DFT results

crystal	symmetry	system	lab value	theory	result
BiCdNa₃O₅	P1̄	compare: mixture	-	RPBE	volume in RPBE 14.21 Å³ per atom; formation energy in RPBE -1.193 eV per atom
Cu₂GeSe₄Sr	Ama2	compare: mixture	-	RPBE	volume in RPBE 25.73 Å³ per atom; formation energy in RPBE -0.652 eV per atom
Mn₁₁O₂₄Si	P2	compare: mixture	-	RPBE	volume in RPBE 9.41 Å³ per atom; formation energy in RPBE -1.568 eV per atom; largest moment on an atom in RPBE 2.36 μB
O₆Sr₂TiZr	I4/m	compare: mixture	-	RPBE	volume in RPBE 13.51 Å³ per atom; formation energy in RPBE -3.012 eV per atom
AsIrLa	I4₁md	compare: mixture	-	RPBE	volume in RPBE 22.84 Å³ per atom; formation energy in RPBE -0.988 eV per atom
Pd₃Sb	Fm3̄m	compare: mixture	-	RPBE	volume in RPBE 17.13 Å³ per atom; formation energy in RPBE -0.343 eV per atom
PdAl	P213	compare: mixture	PdAl (phase not stated): formation enthalpy -180 kJ/mol	RPBE	volume in RPBE 15.07 Å³ per atom; formation energy in RPBE -0.881 eV per atom
tsumoite (BiTe)	-	compare: elements	volume 33.89 Å³/atom (diffraction), formation enthalpy -34 kJ/mol (298 K, EMF of concentration cells)	RPBE	volume in RPBE 48.34 Å³ per atom; formation energy in RPBE -0.210 eV per atom
CuGaMn₂	P4/nmm	compare: mixture	-	RPBE	volume in RPBE 13.33 Å³ per atom; formation energy in RPBE -0.086 eV per atom; largest moment on an atom in RPBE 3.30 μB
Zn(OH)₂·2H₂O	C2	compare: mixture	-	RPBE	volume in RPBE 9.55 Å³ per atom; formation energy in RPBE -0.962 eV per atom
Be₂Ir	Cmcm	compare: elements	-	RPBE	volume in RPBE 10.35 Å³ per atom; formation energy in RPBE -0.578 eV per atom
AuPdSn₈	C222	compare: mixture	-	RPBE	volume in RPBE 26.44 Å³ per atom; formation energy in RPBE -0.120 eV per atom
CoGeTa	Pnma	compare: structure	-	RPBE	volume in RPBE 14.37 Å³ per atom; formation energy in RPBE -0.379 eV per atom
CrNa₂O₄	Fd3̄m	compare: structure	CrNa2O4 (Cmcm): volume 13.84 Å³/atom (diffraction), formation enthalpy -317.6 kcal/mol (298 K)	RPBE	volume in RPBE 13.75 Å³ per atom; formation energy in RPBE -1.819 eV per atom
Tl2PbCdSe4	C2	compare: mixture	-	RPBE	volume in RPBE 31.57 Å³ per atom; formation energy in RPBE -0.340 eV per atom
Be3P2	Ia-3	compare: elements	-	RPBE	volume in RPBE 13.53 Å³ per atom; formation energy in RPBE -0.241 eV per atom